Computed values

Hf4CN3 in Pmmm, +2.4% uniaxial strain along [001] by SevenNet-l3i5 (machine-learned potential) => strain energy per atom 6.458 meV/atom, axial stress under uniaxial loading (tensile positive) 7.227 GPa
Cd4SeTe3 in #160 by SCAN => theoretical minimum vertical band gap 0.668 eV
rhombohedral BaTiO3 in R3m by SCAN => hole eff. mass (directional harmonic avg.) 1.570 mₑ
zincblende hafnium(III) nitride by GGA-PBE => V/N 15 Å³/atom; vs observed: HfN (Fm-3m): volume = 11.53 Å³/atom (diffraction)